{"formula": "MnFe2Ni", "sg": "I4/mmm", "xc": "DFT-PBEsol", "remark": "doubtful", "lattice parameter a [angstrom]": 3.455, "unit-cell edge length c [angstrom]": 7.150, "calculated density [g/cm³]": 8.770, "mean NN distance [angstrom]": 2.443}
{"formula": "Hf2VSSe5", "sg": "P3m1", "xc": "DFT (LDA)", "density of states within about 0.2 eV of the Fermi energy [states/eV per atom]": 0.272, "spin polarisation near the Fermi level [%]": 69.75, "maximum local spin moment [μ_B]": 1.131}
{"formula": "AuPdSn", "sg": "Imm2", "xc": "DFT-PBEsol", "density of states within about 0.4 eV of the Fermi energy [states/eV per atom]": 0.378, "highest Gamma-point phonon wavenumber of the calculated cell [cm-1]": 191.9, "free-carrier plasma energy averaged over all directions [eV]": 6.274, "bulk resistivity × MFP, directional mean [10⁻¹⁶ Ω m²]": 11.20}
{"formula": "η-AuSn4", "sg": "Ccce", "case": "-1.5% uniaxial strain along [100]", "xc": "DFT-PBEsol", "remark": "without LO-TO splitting", "highest Γ-point phonon frequency [cm-1]": 142}
{"formula": "TiTaN2", "sg": "P-62m", "xc": "DFT (r2SCAN)", "calculated density [g/cm³]": 10.42, "mean NN distance [angstrom]": 2.180, "lattice parameter a [angstrom]": 5.047, "unit-cell edge length c [angstrom]": 5.565, "average distance from the Ti site to its 6 nearest neighbors [angstrom]": 2.182}
{"formula": "TaKAs2", "sg": "I-42d", "xc": "HISS", "calculated Eg (direct) [eV]": 1.270}
{"formula": "Cu4CdSrO6", "sg": "Pmm2", "case": "+2.4% biaxial strain in the (001) plane", "xc": "hybrid DFT (HSE06)", "calculated energy gap [eV]": 0.00}
{"formula": "zinc-blende InP", "sg": "F-43m", "xc": "Vashishta (force field)", "remark": "without LO-TO splitting", "highest Γ-point phonon frequency [cm-1]": 320, "observed": "highest zone-centre phonon = 306.9 cm⁻¹ (zinc blende (B3), confocal micro-Raman)"}
{"formula": "Ta2ScLuO8", "sg": "C2", "case": "on the lattice of YLuTa2O8", "xc": "DFT (LDA)", "calculated energy gap [eV]": 3.68}
{"formula": "PtTe5", "sg": "Cmmm", "xc": "optPBE-vdW", "E_form [eV/atom]": -0.12}
{"formula": "Al2CO", "sg": "P-4m2", "case": "+2% biaxial strain in the (001) plane, other dimensions held", "xc": "hybrid DFT (HSE06)", "calculated energy gap [eV]": 2.10}
{"formula": "Zn3PbTeSe3", "sg": "Pm", "xc": "DFT-PBEsol", "total (electronic + ionic) dielectric constant": 13.6}
{"formula": "Nb2ScB4", "sg": "Immm", "xc": "DFT-PBEsol", "softest optical mode frequency at q = 0 (negative if unstable) [cm-1]": 191.4, "e-ph coupling constant": 0.220, "electron mean free path (EMFP) at 300 K [nm]": 16.16}
{"formula": "Li2CaOS", "sg": "P4/mmm", "xc": "hybrid DFT (HSE06)", "E_form [eV/atom]": -2.01}
{"formula": "Cd2AsBr", "sg": "I-42d", "xc": "hybrid DFT (HSE06)", "lattice parameter a [angstrom]": 6.267, "unit-cell edge length c [angstrom]": 12.96, "calculated density [g/cm³]": 4.956, "mean NN distance [angstrom]": 2.661}
{"formula": "InAlS3", "sg": "Cmc21", "xc": "HSE06+D3(BJ)", "calculated energy gap [eV]": 3.12}
{"formula": "Y2Cu2GeSn", "sg": "P-6m2", "xc": "DFT (LDA)", "calculated energy gap [eV]": 0.00}
{"formula": "Ag4Pb2S2Te3Se", "sg": "P1", "xc": "DFT (LDA)", "E_form [eV/atom]": -0.06}
{"formula": "Al5PAsSb3", "sg": "Imm2", "case": "at 2 GPa", "xc": "hybrid DFT (HSE06)", "calculated energy gap [eV]": 1.51}
{"formula": "Pt2Si", "sg": "I4/mmm", "case": "-2% uniaxial strain along [001]", "xc": "DFT-PBEsol", "cell volume per atom [Å³/atom]": 15.2, "observed": "unstrained Pt2Si (I4/mmm): volume = 15.49 Å³/atom (diffraction)"}
{"formula": "gamma-Mg2GeO4", "xc": "vdW-DF-cx", "calculated Eg (direct) [eV]": 3.299, "observed": "Mg2GeO4 (spinel, Fd-3m): optical gap = 5.1 eV (film, spectroscopic ellipsometry)"}
{"formula": "SnAuRuTi", "sg": "I-4m2", "xc": "hybrid DFT (HSE06)", "density of states within about 0.2 eV of the Fermi energy [states/eV per atom]": 0.686, "⟨vF⟩ [10⁵ m/s]": 3.007}
{"formula": "GaCuAg4As", "sg": "P4/mmm", "case": "on the lattice of Pd4CuGaAs", "xc": "r2SCAN+SOC", "density of states within about 0.2 eV of the Fermi energy [states/eV per atom]": 0.286}
{"formula": "AlWSe4", "sg": "Cmmm", "xc": "DFT (r2SCAN)", "cell volume per atom [Å³/atom]": 22.5}